DFT results

According to DFT-PBE, a (010) slab of monoclinic In2Sb2SeTe5 (Cm) (6.4 Å thin film) has an ionization potential (IP) of 5.0 eV. At the DFT-PBE level, a (10-10) slab of hexagonal SiGe (P6_3mc) (slab thickness 6.8 Å, H-passivated) shows an ionization potential (IP) of 4.5 eV. At the RPBE level, a (010) slab of monoclinic GaCuSeTe (Cc) (12.5 Å thin film) shows an ionization potential (IP) of 4.7 eV. According to SCAN, a (100) slab of orthorhombic GeSi3 (Pmn2_1) (slab thickness 7.8 Å, H-passivated) has an ionization potential (IP) of 5.0 eV. According to PBE+U, a (110) slab of tetragonal NbVO4 (I4_1md) (4.7 Å thin film) has an ionization potential (IP) of 6.3 eV. At the DFT-r2SCAN level, the (010) surface of CdHg2Te3 (Imm2) (20.8 Å film) shows an ionization potential (IP) of 5.2 eV. According to WC, an isolated sheet of PtSe2 (platinum diselenide) has an ionization potential (IP) of 5.7 eV. According to DFT-PBE, a sheet of SnGeSe4 has an ionization potential (IP) of 5.8 eV. According to HSE06@PBE, an isolated sheet of trigonal CaH2O2 (P-3m1) (3 monolayers) has an ionization potential (IP) of 6.2 eV. When WS2 (R3m) is measured, the ionisation energy is 5.74 eV (film, 1 layer). According to vdW-DF-cx, an isolated sheet of 3R-tungsten disulfide (R3m) (1 layer thick) has an ionization potential (IP) of 5.8 eV. At the PBE+D3(BJ) level, an isolated sheet of hexagonal HfS2 (hafnium disulfide) (P6_3/mmc) (4 monolayers) shows an ionization potential (IP) of 6.3 eV. According to DFT-PBE, a (010) slab of monoclinic AlGa3As4 (Cm) (10.2 Å thin film) has an ionization potential (IP) of 5.0 eV.